Simulation summary

Formula & Symmetry & System & Functional & Remark & Result & experimental value \\
\hline
Ag3SnF7 & Cm & at 4 GPa & PBEsol & - & lowest optical-branch frequency at the BZ center (negative for an imaginary mode) 49.36 cm^-1 & - \\
Ta3TiV2N6 & P-6 & - & r2SCAN & - & heat of formation -1.32 eV/atom & - \\
InGaAl2Sb4 & P-42m & - & r2SCAN & - & CBM effective mass 0.13 m₀ & - \\
Sn2S3 (tin sesquisulfide) & C2/m & - & LDA & - & atomic volume 21.9 Å^3/atom & Sn2S3 (Pnma): volume = 23.28 Å³/atom (diffraction) \\
WCu & P-1 & - & LDA & - & density of electronic states g(E) within roughly 0.4 eV on either side of the Fermi level 0.645 states/eV per atom & - \\
AgAuSn8 & C222 & - & r2SCAN & - & heat of formation 0.09 eV/atom & - \\
LaYW2N6 & Amm2 & - & HSEsol+SOC & - & computed smallest valence-to-conduction band gap at the same k-point 2.235 eV & - \\
Ba2CaZnO4 & Cmmm & - & r2SCAN & - & CBM effective mass 0.36 m₀ & - \\
LiHgBr3 & C2/m & +1% biaxial strain in the (001) plane & CHGNet 0.3.0+D3(BJ) (machine-learned potential) & without LO-TO splitting & ω_max(Γ) 217 cm^-1 & - \\
Cd6Zn2SSe7 & P3m1 & +4.5% biaxial strain in the (0001) plane, other dimensions held & HSE06 & - & average nearest-neighbour interatomic distance 2.635 Å; smallest first-neighbour distance of cadmium 2.589 Å; d_max from Cd to its first coordination shell 2.716 Å & - \\
Li2MoBr6 & R-3 & - & LDA & - & density of electronic states g(E) within roughly 0.2 eV on either side of the Fermi level 0.592 states/eV per atom; spin polarization around the Fermi energy 100 %; maximum local spin moment 1.621 μB & - \\
MgZr2Al & I4/mmm & - & r2SCAN & - & resistivity ρ at 300 K 40.8 micro-ohm cm & - \\
PbZn3TeSe2S & Pm & - & PBEsol & - & ε(0) 13.3 & - \\
K3MgCdBiO6 & C2 & - & PBEsol & doubtful & directional harmonic mean hole mass ⟨1/mh*⟩⁻¹ 1.979 m₀ & - \\
Pt3S4O2 & R3 & - & SevenNet-0+D3(BJ) (machine-learned potential) & - & compression modulus 77 GPa & - \\
LiIn2SbTe2 & I-4m2 & -0.75% biaxial strain in the (110) plane & PBEsol & without LO-TO splitting & ω_max(Γ) 343 cm^-1 & - \\
Na2HfZr3N6 & Cm & - & PBEsol & - & Voigt–Reuss–Hill shear modulus 88.17 GPa; VRH Young's modulus 218.4 GPa; highest Γ-point phonon frequency of the simulation cell 659.2 cm^-1; ΔH_mix relative to NaHf2N3 (P-3m1) and NaZr2N3 (P-3m1) 0.542 meV per atom; Hill-averaged Poisson ratio 0.239; polycrystalline P-wave velocity 6.352 km s⁻¹ & - \\
Cs3SO4Cl & P-43m & - & MS2 & - & heat of formation -1.89 eV/atom & - \\
AgLa2 & P4/mmm & - & LDA & - & computed VBM–CBM gap 0.00 eV & - \\
RaMgPH & P3m1 & - & r2SCAN & - & directional harmonic mean hole mass ⟨1/mh*⟩⁻¹ 0.848 m₀ & - \\
HfAsP & P4/nmm & - & HSE03 & - & computed VBM–CBM gap 0.00 eV & - \\
HfZr3Pd2 & P4mm & at 4 GPa & WC & - & atomic volume 18.8 Å^3/atom & - \\
Zr4CN3 & Pm & on the lattice of Nb4CN3 & r2SCAN & - & average nearest-neighbour interatomic distance 2.058 Å; avg. 1NN shell distance (Zr site) 2.170 Å & - \\
SnGe7Si4 & P1 & +1.6% biaxial strain in the (001) plane & MACE-MPA-0 (machine-learned potential) & - & atomic volume 23.7 Å^3/atom & - \\
Ba4Tl3InAs4 & Cm & - & rev-vdW-DF2 & doubtful: it includes the strain energy of another functional's geometry & heat of formation -0.74 eV/atom & - \\
SrPdP & P63/mmc & - & r2SCAN & - & atomic volume 22.0 Å^3/atom & - \\
ordered Sc0.75Al0.25N & Pm-3m & - & HSE06 & - & atomic volume 10.7 Å^3/atom & - \\
L12 TaRh3 & - & -1.2% uniaxial strain along [110] & PET-OMAD-S (machine-learned potential) & - & strain energy 2.610 meV per atom; applied uniaxial stress (σ > 0 for tension) -5.036 GPa & - \\
NiAs-type titanium arsenide & - & at 4 GPa & HSE06 & - & atomic volume 16.8 Å^3/atom & - \\
greenockite (cadmium sulfide) & - & +1% uniaxial strain along [11-20] & vdW-DF-C09 & - & strain energy 0.309 meV per atom; applied uniaxial stress (σ > 0 for tension) 0.423 GPa & - \\
chalcopyrite zinc germanium nitride & - & - & PET-OMat-S (machine-learned potential) & - & elastic constant C44 135.1 GPa; Hill-averaged Poisson ratio 0.250; polycrystalline P-wave velocity 6.957 km s⁻¹; polycrystalline shear wave velocity 4.016 km s⁻¹; θD from the mean sound velocity 584.4 K & - \\
YNi2SiP & Fmm2 & - & r2SCAN+rVV10 & - & density of electronic states g(E) within roughly 0.4 eV on either side of the Fermi level 0.463 states/eV per atom & - \\